VHfF6 (space group Fm-3m, no. 225)
functional: PBEsol
largest single-site spin moment (m_max): 2.314 Bohr magnetons

Mg2V3O8 (space group C2/m)
functional: HISS
largest single-site spin moment (m_max): 0.843 Bohr magnetons

Pt3V2Se5Te5 (space group Cm, no. 8), ultrathin sheet, 1 layer
functional: HSE06+D3(BJ)
largest single-site spin moment (m_max): 1.451 Bohr magnetons

In2GaBP4 (space group Pm), neutral Li interstitial, 32-atom cell
functional: RS-DDH
largest single-site spin moment (m_max): 0.215 Bohr magnetons

thulium, (001)-oriented slab, about 8 Å thick, with Y for the outermost Tm
functional: PBEsol
largest single-site spin moment (m_max): 1.179 Bohr magnetons

Mo3WSe7Te (space group P3m1, no. 156), Bi(W), 1 in 4
functional: DSH
largest single-site spin moment (m_max): 0.271 Bohr magnetons

MnRbCs2O4 (space group Imm2, no. 44), (100)-oriented surface, 9.4 Å film
functional: r2SCAN
largest single-site spin moment (m_max): 1.556 Bohr magnetons

Mg2MnGaN4 (space group Pmn21)
functional: r2SCAN
largest single-site spin moment (m_max): 1.708 Bohr magnetons

CdBeSe2 (space group I-42d, no. 122), neutral V(Be), 32-atom cell
functional: mTASK
largest single-site spin moment (m_max): 0.239 Bohr magnetons

copper(II) tantalate (space group P-1, no. 2)
functional: HSE06
largest single-site spin moment (m_max): 0.756 Bohr magnetons

KPrTe4 (space group P4/nbm)
functional: HSE06
largest single-site spin moment (m_max): 2.023 Bohr magnetons

NdH2O2Cl (space group P21/m, no. 11), (010)-oriented surface, 5.7 Å film
functional: PBEsol+U+SOC
largest single-site spin moment (m_max): 2.808 Bohr magnetons
maximum absolute local orbital moment: 2.036 Bohr magnetons

NiLa2Ba2Te2O12 (space group R-3, no. 148)
functional: r2SCAN
largest single-site spin moment (m_max): 1.691 Bohr magnetons

FeIn2S4 (space group I-42m), (101) surface, 14.8 Å film
functional: r2SCAN
largest single-site spin moment (m_max): 3.333 Bohr magnetons

Nd2CN2O2 (space group P-3m1, no. 164), (11-20)-oriented surface, 3.8 Å film
functional: PBEsol
largest single-site spin moment (m_max): 2.818 Bohr magnetons

Ta2MoCo8Ni (space group P3m1), neutral Ni-on-Co antisite (next to 7 Co, 1 Mo, 1 Ni and 3 Ta), 36-atom cell
functional: HSE03
largest single-site spin moment (m_max): 1.991 Bohr magnetons

wurtzite-kesterite ZnAg2SiS4, I(S) (site 4 of 4), 1 in 16
functional: PBEsol
largest single-site spin moment (m_max): 0.215 Bohr magnetons

VRu3Si2 (space group P4/mmm)
functional: OFR2
remark: doubtful
largest single-site spin moment (m_max): 0.719 Bohr magnetons

Ba2LaRuO6 (space group R-3)
functional: vdW-DF2
largest single-site spin moment (m_max): 1.901 Bohr magnetons
expt.: Ba2LaRuO6 (P-1): ordered moment 1.96 μB (powder, for Ru, neutron diffraction)

ScCrO3 (space group Pnma)
functional: r2SCAN
remark: not the ground state
largest single-site spin moment (m_max): 2.521 Bohr magnetons
expt.: ordered moment 2.7 μB (for Cr, at 1.5 K, by neutron diffraction, on a powder)

FeOBr (space group P2/c)
functional: r²SCAN+rVV10
largest single-site spin moment (m_max): 3.932 Bohr magnetons

CoAs2O6 (space group P-31m, no. 162), (10-11)-oriented surface, 12.1 Å film
functional: PBEsol
remark: not the ground state
largest single-site spin moment (m_max): 2.576 Bohr magnetons

Ce2S3, (001) film, about 8 Å thick, with O for the outermost S
functional: PBEsol
largest single-site spin moment (m_max): 0.843 Bohr magnetons

VMnSe3 (space group Pm, no. 6), neutral v(Mn), 30-atom cell
functional: rVV10
remark: doubtful
largest single-site spin moment (m_max): 3.076 Bohr magnetons

hexagonal cesium trichlorovanadate(II) (space group P63/mmc, no. 194), (11-20)-oriented surface, 10.8 Å film
functional: HISS
remark: not the ground state
largest single-site spin moment (m_max): 2.666 Bohr magnetons

orthorhombic gadolinium indate
functional: r2SCAN
largest single-site spin moment (m_max): 6.756 Bohr magnetons

CuFeAg2As2O8 (space group P-4, no. 81)
functional: HSE06
remark: doubtful: it relaxed to a cell whose proportions differ from the given one's by over 8%
largest single-site spin moment (m_max): 3.538 Bohr magnetons

FeInBi2O6 (space group R3, no. 146)
functional: OFR2
largest single-site spin moment (m_max): 3.954 Bohr magnetons

CoMgF5 (space group C2/c, no. 15)
functional: r²SCAN+rVV10
remark: not the ground state
largest single-site spin moment (m_max): 3.186 Bohr magnetons

Lu2Si2O7 (space group C2/m), Ta substituting for Lu, 1 in 6
functional: r2SCAN
remark: doubtful: two programs disagree under PBEsol
largest single-site spin moment (m_max): 1.040 Bohr magnetons

Pd2UGe2 (space group I4/mmm, no. 139), (100)-oriented surface, 8.2 Å film
functional: PBEsol
remark: not the ground state; doubtful: the result may have an error that comes from the set-up or the analysis
largest single-site spin moment (m_max): 2.427 Bohr magnetons

Fe4OF7 (space group Imm2)
functional: TM
remark: doubtful: the moment doesn't fit the electron count, so bands are partly filled on this k-mesh
largest single-site spin moment (m_max): 3.745 Bohr magnetons